orthorhombic ordered Sn0.5Ge0.5S [#26], at the lattice parameters of PbGeS2 by GW (G0W0@PBE) -> computed band gap 1.43 eV
rhombohedral SnPbAs2 [#160] by PBE+D3(BJ) (remark: doubtful: the gap is so narrow that the bands may be crossed or inverted) -> computed band gap 0.11 eV
orthorhombic Cd2PbTe3 [#44] by hybrid DFT (HSE06) -> computed band gap 1.82 eV
orthorhombic ordered Si0.25Ge0.75O2 [#71], biaxial ε∥ = -3%, (001) plane by HSE06@PBE -> computed band gap 5.04 eV
monoclinic ordered Cd0.75Zn0.25Te [#8], +3% biaxial strain parallel to (001), zero out-of-plane strain by GLLB-SC -> computed band gap 1.08 eV
hexagonal Nb2BAs [#194] by DFT-PBEsol -> computed band gap 0.00 eV
BaPt5 [P6/mmm] by DFT (r2SCAN) -> computed band gap 0.00 eV
SiO2 [I41/amd], at 1.5 GPa by LDA (VWN) -> computed band gap 5.82 eV; vs measured: SiO2 (phase not stated) at ambient pressure: band gap 9.0 eV (300 K)
HfZrS2Se2 [Pm], +0.8% uniaxial strain along [010] by PBE+D3(BJ) -> computed band gap 0.44 eV
GaN, biaxial ε∥ = +2%, (0001) plane by PBE0@PBE -> computed band gap 3.58 eV; vs measured: unstrained GaN (P63mc): band gap 3.34 eV
akimotoite (MgSiO3) [#148] by HSE06@PBE -> computed band gap 8.00 eV; vs measured: MgSiO3 (enstatite, Pbca): band gap 8.8 eV (300 K, normal-incidence specular reflectance)
BaCaSn2O6 [Amm2], on the lattice of BaCaTi2O6 by HSE03 -> computed band gap 4.16 eV
monoclinic ordered W0.25Mo0.75S2 [#8], under uniaxial strain of +2% in the [010] direction by HSE06@PBE -> computed band gap 1.28 eV
α-AlLiO2, ε = -1.5% along [0001], all other strain components zero by GW (G0W0@PBE) -> computed band gap 9.03 eV
rhombohedral ordered In0.5Ga0.5Se [#160] by DFT (LDA) (remark: doubtful: the gap is so narrow that the bands may be crossed or inverted) -> computed band gap 0.14 eV
tetragonal ordered Ge0.125Si0.875 [#115] by DFT (r2SCAN) -> computed band gap 0.73 eV
AgHgBiS3 [Cc] by AM05 -> computed band gap 1.14 eV
wurtzite AlN [P63mc], -2.4% biaxial strain in the (0001) plane, other dimensions held by hybrid DFT (HSE06) -> computed band gap 6.36 eV; vs measured: unstrained AlN (hexagonal, P63mc): band gap 6.28 eV (0 K)
tetragonal Zr2TiHfO8 [#121], biaxial ε∥ = -1.5%, (110) plane by DFT-PBE -> computed band gap 3.34 eV
trigonal InAl2N3 [#164], biaxial ε∥ = +1%, (0001) plane by DFT (LDA) -> computed band gap 1.96 eV
IrCo2Cu2Al10 [P4mm], +3% biaxial strain in the (001) plane by DFT (LDA) -> computed band gap 0.00 eV
ZnIn2GeO6 [R-3] by DFT-PBEsol -> computed band gap 1.09 eV
Co3Bi2S2 [C2/m] by DFT (r2SCAN) -> computed band gap 0.00 eV
orthorhombic Al4NiIr2Mn [#65], at the lattice parameters of MnCo2NiAl4 by PW91 -> computed band gap 0.00 eV
tetragonal Ti2BiLiO6 [#123], at the lattice parameters of LiBiSn2O6 by DFT (r2SCAN) -> computed band gap 2.06 eV
monoclinic Y2Si2O7 [#11], under uniaxial strain of +1% in the [100] direction by HSE06@PBE -> computed band gap 7.06 eV
orthorhombic Sn2SiGeO8 [#47] by DFT-PBEsol -> computed band gap 1.44 eV
tetragonal HgCdBr2I2 [#115], biaxial ε∥ = +3%, (001) plane by GW (G0W0@PBE) -> computed band gap 2.29 eV
hexagonal InP [#194] by hybrid DFT (HSE06) -> computed band gap 0.00 eV; vs measured: InP (F-43m): band gap 1.35 eV (300 K)
trigonal Ru3SiGe4 [#156], biaxial ε∥ = -0.75%, (0001) plane by PBE+SOC -> computed band gap 0.00 eV
orthorhombic Al4NiCo2Ir [#47], biaxial ε∥ = -0.75%, (001) plane by DFT (r2SCAN) -> computed band gap 0.00 eV
orthorhombic HgMg3STe3 [#25], ε = +1% along [100], all other strain components zero by vdW-DF2 -> computed band gap 1.29 eV